Task: estimate the DFT (PBEsol) result for Sn₂GePb₉ (No. 156) (remark: without LO-TO splitting).
Answer: top optical phonon 167 cm⁻¹

Q: What does PET-OMAD-S (machine-learned potential) give for Pd₄MoW (No. 123) (remark: without LO-TO splitting)?
A: The top optical phonon is 235 cm⁻¹.

Task: estimate the DFT (PBEsol) result for Ir₃Sc₂Ca (No. 123) (remark: without LO-TO splitting).
Answer: top optical phonon 321 cm⁻¹

Q: What does DFT (PBEsol) give for GaCd₂AgO₄ (No. 31) (remark: without LO-TO splitting)?
A: The top optical phonon is 625 cm⁻¹.

Q: What does MACE-MPA-0 (machine-learned potential) give for Al₂Zr₃Sc (No. 115) (remark: without LO-TO splitting)?
A: The top optical phonon is 205 cm⁻¹.

Q: What does DFT (PBEsol) give for NbHfC (No. 31) (remark: without LO-TO splitting)?
A: The top optical phonon is 677 cm⁻¹.

Q: What does DFT (r2SCAN) give for LiBrF₄ (No. 82) (remark: without LO-TO splitting)?
A: The top optical phonon is 529 cm⁻¹.

Task: estimate the DFT (r2SCAN) result for LaLuAg2Cu2Zn6 (Imm2) (+1.6% biaxial strain in the (010) plane) (remark: without LO-TO splitting).
Answer: top optical phonon 230 cm⁻¹

Q: What does PET-OMAD-S (machine-learned potential) give for AlGa₃N₂As₂ (No. 35) (remark: without LO-TO splitting)?
A: The top optical phonon is 527 cm⁻¹.

Q: What does DFT (r2SCAN) give for Al₆InP₆As (No. 160) (in the unit cell of GaAl₆P₆As) (remark: without LO-TO splitting)?
A: The top optical phonon is 500 cm⁻¹.

Q: What does hybrid DFT (HSE06) give for PdPtZr₂ (No. 38) (remark: without LO-TO splitting)?
A: The top optical phonon is 190 cm⁻¹.

Task: estimate the DFT (PBEsol) result for Ga₂InSb₃ (No. 119) (remark: without LO-TO splitting).
Answer: top optical phonon 209 cm⁻¹

Q: What does SevenNet-l3i5 (machine-learned potential) give for RhPbCl₆ (No. 166) (in the unit cell of BaRhCl₆) (remark: without LO-TO splitting)?
A: The top optical phonon is 324 cm⁻¹.

Task: estimate the hybrid DFT (HSE06) result for ZrSrP₂O₈ (No. 147) (remark: without LO-TO splitting).
Answer: top optical phonon 1234 cm⁻¹

Task: estimate the DFT (PBEsol) result for Ir₂TiSc (No. 65) (remark: without LO-TO splitting).
Answer: top optical phonon 307 cm⁻¹

Task: estimate the DFT (PBEsol) result for TiAl₄GeO₁₀ (No. 38) (in the unit cell of Al₄HfTiO₁₀) (remark: without LO-TO splitting).
Answer: top optical phonon 825 cm⁻¹

Task: estimate the DFT (PBEsol) result for Bi₂GeO₅ (No. 36) (+2% (001) biaxial strain) (remark: without LO-TO splitting).
Answer: top optical phonon 795 cm⁻¹

Task: estimate the DFT (PBEsol) result for Pt4AlGa3Ge4 (P-43m) (+2% uniaxial strain along [001]) (remark: without LO-TO splitting).
Answer: top optical phonon 277 cm⁻¹

Task: estimate the DFT (r2SCAN) result for K3HCl2 (P-3m1) (+1.5% uniaxial strain along [11-20], other dimensions held) (remark: without LO-TO splitting).
Answer: top optical phonon 620 cm⁻¹

Task: estimate the DFT (r2SCAN) result for Sn₂AuAg₂ (No. 156) (P = 3 GPa) (remark: doubtful: the cells may differ in a second way, such as a distortion that only some of them made, so their differences needn't come from the stated change; without LO-TO splitting).
Answer: top optical phonon 157 cm⁻¹

Task: estimate the DFT (PBEsol) result for stannite CZTSe (under uniaxial strain of -2.4% in the [110] direction, other dimensions fixed) (remark: without LO-TO splitting).
Answer: top optical phonon 233 cm⁻¹
Experimentally, unstrained Cu2ZnSnSe4 (I-4) has a highest zone-centre phonon of 236 cm⁻¹ (powder, Raman).

Task: estimate the DFT (r2SCAN) result for ZnRu₂V (No. 123) (P = 12 GPa) (remark: without LO-TO splitting).
Answer: top optical phonon 292 cm⁻¹

Q: What does hybrid DFT (HSE06) give for RhIn2 (P4/mmm) (remark: without LO-TO splitting)?
A: The top optical phonon is 209 cm⁻¹.

Q: What does DFT (r2SCAN) give for AgAu₅ (No. 189) (remark: without LO-TO splitting)?
A: The top optical phonon is 143 cm⁻¹.

Task: estimate the PET-MAD-S 1.6 (machine-learned potential) result for Nb2Ta2CN3 (P3m1) (remark: without LO-TO splitting).
Answer: top optical phonon 662 cm⁻¹

Q: What does DFT-LDA give for BSi₂As (No. 122) (remark: without LO-TO splitting)?
A: The top optical phonon is 753 cm⁻¹.

Task: estimate the PET-MAD-S 1.6 (machine-learned potential) result for PbAg₂SiS₂Se₂ (No. 5) (remark: without LO-TO splitting).
Answer: top optical phonon 482 cm⁻¹

Q: What does SevenNet-0 (machine-learned potential) give for CaTi2Pt3 (P4/mmm) (remark: doubtful: it relaxed to a cell whose proportions differ from the given one's by over 8%; without LO-TO splitting)?
A: The top optical phonon is 202 cm⁻¹.

Q: What does DFT (PBEsol) give for PbTi₂Sr₃O₉ (No. 164) (remark: without LO-TO splitting)?
A: The top optical phonon is 799 cm⁻¹.

Q: What does rVV10 give for AlSbSe3 (C2/m) (remark: without LO-TO splitting)?
A: The top optical phonon is 350 cm⁻¹.

Task: estimate the hybrid DFT (HSE06) result for GaIn₃PAs₃ (No. 38) (remark: without LO-TO splitting).
Answer: top optical phonon 304 cm⁻¹

Task: estimate the EAM (force field) result for PtTa₂W (No. 123) (remark: doubtful: it relaxed to a cell whose proportions differ from the given one's by over 8%; without LO-TO splitting).
Answer: top optical phonon 172 cm⁻¹